Crystal; Space group; Case; experimental value; Theory; Volume [Å³ per atom]
HfSeH2; R3m; -0.75% biaxial strain in the (0001) plane; -; r²SCAN; 11.8
wurtzite CdSe; P63mc; -2% biaxial strain in the (10-10) plane; unstrained CdSe (P63mc): volume 28.05 Å³/atom (diffraction); TPSS; 29.2